Calculated properties

Formula	Symmetry	Case	Functional	Calculated smallest valence-to-conduction band gap at the same k-point [eV]	experiment
beta-AlGaO3(100) surface	C2/m	thickness t = 6.0 Å	HSE06@PBE	4.825	AlGaO3 (alloy, R-3c): band gap 6.45 eV (film, XPS energy-loss onset)
Rb2ClBr	P4/mmm	(110) surface, 5.8 Å film	PW91	3.831	-
Mg4Sb2O	I4/mmm	-	vdW-DF	0.920	-
HfZrS4	P2/m	sheet, 1 layer	HSE06 hybrid DFT	1.941	-
Hg2GeO4	Fddd	two-dimensional (2D) nanosheet, 1 monolayer	HSE06@PBE	4.348	-
AlBN2(010) surface	Pmc2_1	thickness t = 20.1 Å	GGA-PBE	2.197	-
ferroelectric LiTaO3	R3c	-	r2SCAN+D3(BJ)-ATM	4.408	smallest direct gap 4.9 eV (298 K)
ZnMg4O5	C2/m	-	revPBE+U	4.167	-
diamond cubic Si(001) surface	Fd-3m	H-passivated thin film, t = 8.2 Å	GGA-PBEsol	1.381	bulk Si (Fd-3m): smallest direct gap 3.29 eV (single crystal, 300 K, low-field Schottky-barrier electroreflectance)
Ga2Al3As4Sb	R3m	(11-20) surface, 6.1 Å film	PBE+D4	0.157	-
rutile SnO2	-	-	HSE06@PBE	2.388	band gap 3.6 eV (tetragonal)
Zr3HfO8	Immm	-	GGA-PBE	3.640	-
SnCdPAs(11-20) surface	R3m	thickness t = 8.5 Å	GGA-PBEsol	0.428	-
Na3As-type Na3Sb(0001) surface	-	thickness t = 14.2 Å	DFT-LDA	0.480	bulk Na3Sb (α, P63/mmc): band gap 1.1 eV
Cd2AsBr	P3m1	(11-20) surface, 8.9 Å film	HSE06 hybrid DFT	1.555	-
Cd3ZnSe4	I-42m	-	HSE06@PBE	1.397	-